Al7ScP8 [#115]; r2SCANh, of the electrons alone, at long wavelengths; optical birefringence: 0.034; refractive index: 2.687
Bi3LiS5 [#12]; r2SCAN, of the electrons alone, at long wavelengths; optical birefringence: 0.515; refractive index: 3.367
NdN [#186]; r2SCAN, of the electrons alone, at long wavelengths; optical birefringence: 0.028; refractive index: 2.612
WSc6O12 [#148]; HSE06, of the electrons alone, at long wavelengths; optical birefringence: 0.044; refractive index: 2.098
TiO2-OI [Pbca]; HSE06, of the electrons alone, at long wavelengths; optical birefringence: 0.060; refractive index: 2.502 [measured: size of the birefringence = 0.117 (brookite, single crystal, at 589 nm, natural mineral, gamma minus alpha), refractive index = 2.7 (brookite)]
Ti4Hg3CaO12 [#146]; r2SCANh, of the electrons alone, at long wavelengths; optical birefringence: 0.038; refractive index: 2.499
TiYBaN3 [#15]; HSEsol, of the electrons alone, at long wavelengths; optical birefringence: 0.153; refractive index: 2.675
SbS2 [#12]; r2SCAN, of the electrons alone, at long wavelengths; optical birefringence: 0.936; refractive index: 3.267
Pb2CsI5 [#65]; r2SCAN, of the electrons alone, at long wavelengths; optical birefringence: 0.293; refractive index: 2.412
PtS2 [#166]; HSE06+D3, of the electrons alone, at long wavelengths; optical birefringence: 1.149; refractive index: 3.289
SrCuBSe3 [P63/m]; HSE06, of the electrons alone, at long wavelengths; optical birefringence: 0.487; refractive index: 2.160
wurtzite MgO; r2SCAN, of the electrons alone, at long wavelengths; optical birefringence: 0.025; refractive index: 1.679 [measured: MgO (Fm-3m): refractive index = 1.735 (at 589 nm)]